DFT results

With HSE06, we obtain for Bi1 H1 In1 K1 [P3m1] a calculated E_g (direct) of 0.492 eV.
Calculations on Ge1 Nb2 Si2 Ta1 Ti3 [Ima2] with revTPSS yield an electronic DOS in a window of about ±0.4 eV centered on the Fermi energy of 0.769 states/eV per atom.
Calculations on Mn1 Nb5 Pt4 [P4/mmm] (on the lattice of Nb5MnRh4) with HISS yield a calculated band gap of 0.00 eV.
Calculations on Zr3NbIn2C2 [P3m1] with r2SCAN yield an electronic DOS in a window of about ±0.2 eV centered on the Fermi energy of 0.342 states/eV per atom, a G_VRH of 86.28 GPa, a VRH Young's modulus of 212.7 GPa, an elastic stiffness constant C11 of 244.4 GPa, an elastic stiffness constant C12 of 62.61 GPa and an elastic stiffness constant C13 of 86.16 GPa.
Calculations on Co1 Ga1 Mg1 [P4/nmm] with PBEsol+DMFT yield a largest screened d-shell local moment in the paramagnetic phase of 0.112 μ_B, a max. instantaneous d moment of 1.362 μ_B and a mass enhancement factor of 1.272.
With PBEsol, we obtain for SrCa2Al4O9 [R32] a calculated E_g (direct) of 3.480 eV.
With PBEsol, we obtain for Ge2 Mn2 Sm1 [I4/mmm] an a-axis lattice constant of 3.931 Å, a c-axis lattice parameter of 10.87 Å, a mass per unit volume of 8.016 g/cm^3 and an avg. NN distance r_NN of 2.537 Å. Experiment gives it a = 4.062, c = 10.889 Å (tetragonal ThCr2Si2-type, 300 K, powder XRD).
With HSE06, we obtain for CaRuO4 [I41/amd] (-2% biaxial strain in the (001) plane) a calculated E_g (direct) of 2.523 eV and a highest spin moment of any atom of 0.790 μ_B.